First-principles data

When Ga2STe2 (Imm2, #44) (at a pressure of 6 GPa) is calculated with HSE06, the calculated band gap is 1.65 eV.

We ran PBEsol on Sr2PdGe (Amm2, #38) and found that its resistivity at 300 K is 59.6 μΩ cm.

When CsH (P6_3/mmc, #194) is calculated with AM05, the volume is 31.8 Å³ per atom. As measured, CsH (Fm-3m) has a volume of 32.40 Å³/atom (diffraction).

We ran HSE06 on HfZrGe2O8 (Cm, #8) (at a pressure of 15 GPa) and found that its calculated smallest direct gap is 6.083 eV.